Computed values

LDA+U predicts that Hf₂O₈TiW (Pm) has a computed band gap of 0.0 eV.
PBE+D3(BJ) predicts that BiSbS3 (Cm) has a computed band gap of 0.6 eV.
GLLB-SC predicts that tantalum(V) oxide (Pmm2) has a computed band gap of 4.4 eV. Experiment gives Ta2O5 (phase not stated) a band gap of 4.0 eV (n-type).
GW (G0W0 from PBE) predicts that galena (lead sulphide) (Fm3̄m) (+2.4% shear strain between [001] and [110]) has a computed band gap of 0.6 eV. Measurements on unstrained PbS (Fm-3m) find a band gap of 0.4 eV (bulk).
HSE gives Pd₃Rb₂Se₄ (Fddd) (+1% uniaxial strain along [010], other dimensions held) a computed band gap of 1.7 eV.
mBJ predicts that ordered Ge₀.₅Si₀.₅O₂ (Cmmm) (-0.75% uniaxial strain along [100]) has a computed band gap of 4.8 eV.
GGA-PBEsol gives Si₄TiV (Amm2) (-3% uniaxial strain along [001]) a computed band gap of 0.0 eV.
GW (G0W0 from PBE) predicts that Mg2OsH6 (Fm-3m) has a computed band gap of 4.7 eV.
DFT-LDA predicts that W2SSe3 (P-6m2) has a computed band gap of 0.6 eV.
AM05 predicts that AlGa₂LaO₆ (R3) (on the lattice of InAlGa2O6) has a computed band gap of 3.5 eV.
HSE predicts that Pb₃S₄Sn (Cmmm) (at 6 GPa) (remark: doubtful: the step to a band edge, which was taken from another method's bands, may not hold here) has a computed band gap of 0.0 eV.
r²SCAN gives YScAl2N4 (Pmm2) (Pmm2 order with 62% unlike pairs) a computed band gap of 1.7 eV.
GGA-PBEsol predicts that O₇ScTi₂Y (C2) (+1% uniaxial strain along [100]) has a computed band gap of 3.8 eV.
AM05 gives ordered Ge₀.₂₅Si₀.₇₅O₂ (P3) a computed band gap of 4.6 eV.
GGA-PBEsol predicts that Sc2TiBiO6 (R3) (remark: doubtful: the gap is so narrow that the bands may be crossed or inverted) has a computed band gap of 0.1 eV.
PBE0 predicts that ordered Hf₀.₂₅Zr₀.₅Ti₀.₂₅O₂ (C222) (C222 order with 50% unlike pairs) has a computed band gap of 5.3 eV.
GGA-PBE gives HfSi4C5 (P3m1) a computed band gap of 1.0 eV.
PBE+D3(BJ) predicts that LiCaAlF6 (P-31c) (+2% biaxial strain in the (0001) plane) has a computed band gap of 7.4 eV. When unstrained LiCaAlF6 (Li2ZrF6 type, P-31c) is measured, the band gap is 12.65 eV.
GW (G0W0 from PBE) gives zirconium orthosilicate (Cmmm) (on the lattice of TiSiO4) a computed band gap of 3.1 eV. Experiment gives unstrained ZrSiO4 (phase not stated) a band gap of 6.5 eV.
GGA-PBE predicts that CSi2 (P-3m1) (+0.75% uniaxial strain along [11-20]) has a computed band gap of 0.0 eV.
HSE06@PBE gives CsSnCl2Br (P4/mmm) (+1% biaxial strain in the (001) plane) a computed band gap of 1.2 eV. As measured, unstrained CsSnCl2Br (alloy, Pm-3m) has a band gap of 2.42 eV (diffuse reflectance).
HSE06@PBE gives GeO₃Zr (Amm2) a computed band gap of 3.5 eV.
GLLB-SC gives zinc(II) oxide (-0.75% uniaxial strain along [11-20]) a computed band gap of 2.3 eV. Experiment gives unstrained ZnO (wurtzite, P63mc) a band gap of 3.2 eV.
GW (G0W0 from PBEsol) predicts that TiO2 (P21/c) (on the lattice of HfO2) has a computed band gap of 4.2 eV. In experiments on unstrained TiO2 (phase not stated), the band gap is 3.0 eV (298 K).
GGA-PBE gives a sheet of WSSe a computed band gap of 1.7 eV.
r²SCAN predicts that PtRu2GaAl2 (Cmmm) (on the lattice of PtNi2GaAl2) has a computed band gap of 0.0 eV.
HSE gives an isolated sheet of ordered Ge₀.₅Sn₀.₅I₂ a computed band gap of 2.5 eV.
HSE predicts that O₄TiW (Cmmm) has a computed band gap of 0.0 eV.
revTPSS predicts that a sheet of Sn2SSe (remark: doubtful: the k-points may have missed a band edge, or a crossing of bands) has a computed band gap of 1.3 eV.
PBE+D3(BJ) predicts that HfO₄Sn (P3̄m1) (+2% biaxial strain in the (0001) plane) has a computed band gap of 1.9 eV.
HSE06@PBE predicts that wurtzite beryllium sulphide (P6₃mc) has a computed band gap of 4.7 eV. As measured, BeS (F-43m) has a band gap of 5.5 eV.
PBE+D3(BJ) gives indium(III) nitride (P6̄m2) (started as WC type) a computed band gap of 0.0 eV. When InN (phase not stated) is measured, the band gap is 0.7 eV (typical value).